Computed values

LiRu3Si2 in I4/mmm; GGA-PBEsol; net magnetization: 0.0 Bohr magnetons per atom
Ti2FeCoAs2 in Immm; r²SCAN; D_calc: 7.00 g cm⁻³; decomposition energy ΔE_d (compound minus competing phases): 111 meV per atom; cohesive energy (E_coh): 4.76 eV per atom; DOS(E_F): 0.65 per eV per atom
Be2As2O7 in P1; r2SCAN+rVV10; volume: 12 Å^3/atom
antimony trioxide in C2/m; GGA-PBE; volume: 21 Å^3/atom; vs experiment: Sb2O3 (Fd-3m): volume 17.10 Å³/atom (diffraction)